Calculated properties

Compound, Space group, Case, Theory, Remark, Result, expt.
SrAgAuSnS₄, C2, -, PBEsol, doubtful: the gap is so narrow that the bands may be inverted, conduction-band effective mass 0.37 mₑ, -
SnGe₂Si₃N₈, R3̄m, "neutral Ge antisite on the Si site (Ge_Si), periodic cell with 28 atoms", r²SCAN, -, average outward displacement of the defect's nearest neighbors 0.059 angstrom; largest displacement of a host atom 0.066 angstrom, -
Zr₆Ga₂P, P6̄2m, -, r²SCAN, -, volume per atom 20.0 Å3/atom, -
CuAu-ordered Ga₂AsSb, P4̄m2, "neutral Ga vacancy (V_Ga), periodic cell with 32 atoms", r²SCAN, -, calculated E_gap (HOMO-LUMO) 0.000 eV, -
GdCuOSe, P4/nmm, -, r²SCAN, doubtful: it includes the strain energy of another functional's geometry, ΔH_f -2.16 eV per atom, -
PtAgBi₆, R3̄, "Cd atom occupying an Ag lattice site (Cd_Ag), 1 out of 4", PBEsol, doubtful, DOS within ~0.4 eV of E_F 0.472 states/eV per atom, -
Zr2MoSi6, C222, "neutral Zr vacancy, 36-atom cell, from the pure elements", PET-MAD-S 1.6 (machine-learned potential), -, ΔE_f 4.16 eV, -
Sr₂Pt₂In(010), C2/c, thickness t = 11.9 Å, GAM, -, DOS within ~0.2 eV of E_F 0.443 states/eV per atom, -
BaAg₁₂, C2/m, "neutral Ag interstitial (Agᵢ), periodic cell with 26 atoms", PBEsol, -, DOS within ~0.4 eV of E_F 0.283 states/eV per atom, -
V₈Au(110), I4/mmm, thickness t = 6.3 Å, HSE06, -, calculated E_g 0.00 eV, -
RhIrPt2, F222, -, MACE-MPA-0 (machine-learned potential), -, volume per atom 14.8 Å3/atom, -
Ca₂Ni, P1̄, -, HSE06, -, calculated E_g 0.00 eV, -
KMnCl₃, P1̄, "neutral Mn vacancy (V_Mn), 30-atom supercell, referenced to the pure elements", r²SCAN, -, ΔE_f 4.51 eV, -
Ta₃TiC₂Sn₂(112̄0), P3m1, thickness t = 6.4 Å, HSEsol+SOC, -, calculated E_g 0.00 eV, -
In₆P₅As, C2, -, PBEsol, -, softest optical mode frequency at q = 0 (negative if unstable) 58.59 1/cm, -
CsBeF₃, P2₁2₁2₁, -, HISS+SOC, -, calculated E_g 9.92 eV, -
RuSe₂, C2/m, "free-standing 2D crystal, 3 ML", rMS-RPBEl, -, electron affinity 4.15 eV, -
RhCo, I4₁/amd, -, PET-OMat-S (machine-learned potential), -, K_0 70 GPa, -
aragonite (CaCO₃), -, "(001)-oriented surface, thickness t = 7.9 Å", HSE06, -, IP 6.20 eV, -
Ag₅SnSe₆, C2/m, "neutral Se antisite on the Ag site (Se_Ag) (site 3 of 3), periodic cell with 36 atoms", r2SCAN+rVV10, -, DOS within ~0.4 eV of E_F 0.391 states/eV per atom, -
Ga₃Al₅PAs₇, Pm, "neutral Al vacancy (V_Al) (site 2 of 5), 32-atom supercell, referenced to the pure elements", PBEsol, -, ΔE_f 4.22 eV, -
HfMnO₄, P2/c, -, r2SCAN+rVV10, not the ground state; doubtful: it includes the strain energy of another functional's geometry, ΔH_f -2.92 eV per atom, -
InGaAl₂P₄, P222₁, "Si atom occupying a P lattice site (Si_P) (next to 4 Al), 1 out of 16", HSE06, -, calculated maximum bandgap in the neighbourhood of the Fermi energy 1.557 eV; calculated E_gap (HOMO-LUMO) 0.000 eV; maximum atom-resolved spin moment 0.230 μ_B, -
HfTiGa₂, P4/mmm, "W atom occupying a Hf lattice site (W_Hf), 1 out of 8", r2SCAN+SOC, doubtful: it includes the strain energy of another functional's geometry, substitutional energy 1.27 eV, -
In₃GaNAs₃(010), Cm, thickness t = 10.1 Å, PBEsol, -, electron affinity 4.54 eV, -
PbSe2, I4/mcm, "C substituting for Se, 25% C", r²SCAN, -, lattice parameter a 6.251 angstrom; c-axis lattice parameter 8.364 angstrom; average distance from the dopant atom to the nearest neighboring atom 1.793 angstrom; change in average atomic volume -0.209 %, -
Sn₃Si₃N₈, C2, "neutral N vacancy (V_N) (site 1 of 4), periodic cell with 28 atoms", HSE06, -, largest displacement of a host atom 0.346 angstrom, -
Pu₂Ni₂Sn, P4/mbm, -, LDA, not the ground state, DOS within ~0.4 eV of E_F 2.731 states/eV per atom; spin polarization near the Fermi level 77.36 %; maximum atom-resolved spin moment 4.897 μ_B, -
Ga₂GeO₅, Cmcm, -, HSE06, -, ΔH_f -1.81 eV per atom, -
YIr₃(100), C2/m, thickness t = 8.6 Å, HSE06, -, calculated E_g 0.00 eV, "bulk YIr3 (R-3m): band gap 0 eV (a metal, no gap)"
Rb2CuVS4, Fddd, "(010) surface, 13.2 Å film", HSE12s, -, electron affinity 3.08 eV, -
Ag₂SeO₄, Fddd, -, HSE06, -, ΔH_f -0.49 eV per atom, formation enthalpy -420.5 kJ/mol (compiled standard enthalpy of formation)